DFT results

ThCr2Si2-type SrCo2Si2 (I4/mmm), +0.5% biaxial strain in the (001) plane by hybrid DFT (HSE06) → D(E) averaged from about 0.2 eV below to about 0.2 eV above EF 0.203 states/eV per atom, energy relative to the unstrained structure 0.535 meV per atom, mean in-plane normal stress in the tension-positive convention 1.153 GPa
CdCu4S4Se (R3m, no. 160) by DFT (r2SCAN) → average volume per atom 19.1 A^3/atom
ZrGeSb (P4/nmm, no. 129), +1% uniaxial strain along [001] by HISS → lowest optical-branch frequency at the BZ center (negative for an imaginary mode) 102.6 cm⁻¹
Ga2Al2P3Sb (R3m) by GFN1-xTB (tight binding) (remark: without LO-TO splitting) → top zone-centre optical mode 453 cm⁻¹
CdZn3Se3Te (Cm, no. 8), +3% uniaxial strain along [001], other dimensions held by Stillinger-Weber (force field) → lowest optical-branch frequency at the BZ center (negative for an imaginary mode) 68.59 cm⁻¹
Ta5ZrC3 (P3m1) by r²SCAN-L (remark: doubtful: it includes the strain energy of another functional's geometry) → formation energy -0.65 eV per atom
Ag2Cu3Zn (P4/mmm, no. 123) by DFT (PBEsol) → second-order elastic constant C33 141.3 GPa, second-order elastic constant C44 74.21 GPa, ν (Hill average) 0.382, speed of sound (longitudinal, polycrystalline) 4.368 km/s, transverse sound velocity vt of the polycrystalline aggregate 1.907 km/s, ΘD (elastic) 269.5 K
HgZn2CdTe4 (Pm, no. 6) by DFT (r2SCAN) → calculated smallest direct gap 0.864 eV
LaNi2As2 (Fmmm) by DFT (PBEsol) → calculated electronic band gap 0.00 eV
Ga2SeS (P2/m, no. 10) by hybrid DFT (HSE06) (remark: without LO-TO splitting) → top zone-centre optical mode 372 cm⁻¹ [experiment: GaSe0.5S0.5 (alloy, layered hexagonal, P63/mmc): highest zone-centre phonon = 340 cm⁻¹ (Raman spectroscopy)]
strontium pyroniobate (Sr2Nb2O7) (C2/m, no. 12) by DFT (PBEsol) → one-third of the trace of the high-frequency dielectric tensor 3.467, mean long-wavelength refractive index 1.862 [experiment: Sr2Nb2O7 (Cmc21): refractive index = 2.17 (at 589 nm, greatest principal value)]
O1-nickel(IV) oxide, +1.5% shear strain between [11-20] and [0001] by rVV10 (remark: doubtful: it relaxed to a cell whose proportions differ from the given one's by over 8%; without LO-TO splitting) → top zone-centre optical mode 617 cm⁻¹
HfZr2S6 (P-31m) by HSE06+D3 → average volume per atom 23.0 A^3/atom
Sr4N2HCl (R-3m) by optPBE-vdW → conduction-band effective mass 0.84 m0
Sc4AsSb2Bi (P2/m) by DFT (PBEsol) (remark: without LO-TO splitting) → top zone-centre optical mode 260 cm⁻¹
Mg2LaZnP3 (P63/mmc, no. 194) by CAM-B3LYP → calculated smallest direct gap 4.817 eV
Al4P3Sb (Amm2, no. 38), -1.2% uniaxial strain along [100] by B3PW91 → calculated smallest direct gap 1.496 eV
Cd2GeSiN4 (I-4, no. 82) by DFT (PBEsol) → bulk elastic modulus 174 GPa
NaGaAs (C2/m, no. 12), -3% biaxial strain in the (001) plane by WC (remark: without LO-TO splitting) → top zone-centre optical mode 278 cm⁻¹
Ti4Ta4CrMo (P-1, no. 2), -3.6% biaxial strain in the (001) plane by DFT (r2SCAN) → lowest optical-branch frequency at the BZ center (negative for an imaginary mode) 80.73 cm⁻¹
8H-SiC (P63mc), +1.5% uniaxial strain along [0001] by v2-sregTM → calculated electronic band gap 1.79 eV [experiment: unstrained SiC (8H, P63mc): band gap = 2.86 eV (indirect, exciton gap)]
NiPt3Al8 (Pm-3m) by DFT (r2SCAN) → D(E) averaged from about 0.4 eV below to about 0.4 eV above EF 0.393 states/eV per atom, max. Γ phonon freq. (computed cell) 342.1 cm⁻¹, ΔH_mix relative to PtAl2 (Fm-3m) and NiAl2 (Fm-3m) 3.960 meV per atom
Sc2CuAgSn2S6 (Cm) by DFT (PBEsol) → bulk elastic modulus 42 GPa
Ag8B3C (Pm-3m, no. 221) by HISS → D(E) averaged from about 0.4 eV below to about 0.4 eV above EF 0.360 states/eV per atom
SnGe3 (R3m, no. 160) by DFT (r2SCAN) → average volume per atom 25.8 A^3/atom
ScHfIrCu (F-43m, no. 216) by MACE-MPA-0 (machine-learned potential) → speed of sound (longitudinal, polycrystalline) 4.337 km/s, transverse sound velocity vt of the polycrystalline aggregate 2.125 km/s, ΘD (elastic) 275.4 K
argon (Ar) (Pm-3n, no. 223), at 1.5 GPa by HSE06+D3 → calculated smallest direct gap 10.17 eV [experiment: Ar (Fm-3m) at ambient pressure: optical gap = 12.06 eV (n=1 exciton in vacuum-ultraviolet absorption)]
In2AlGaSe4 (C2, no. 5) by rev-vdW-DF2 → average volume per atom 26.5 A^3/atom
Na2TlPSe4 (I-42m, no. 121) by hybrid DFT (HSE06) → lowest optical-branch frequency at the BZ center (negative for an imaginary mode) 25.57 cm⁻¹
cinnabar (mercury(II) sulfide) by DFT (r2SCAN) → average volume per atom 25.4 A^3/atom [experiment: volume = 23.55 Å³/atom (diffraction)]
Fe7CoN2 (I4/mmm, no. 139) by DFT (PBEsol) (remark: without LO-TO splitting) → top zone-centre optical mode 722 cm⁻¹
FrRb2I3 (P-3m1, no. 164) by PET-MAD-S 1.6 (machine-learned potential) → average volume per atom 54.9 A^3/atom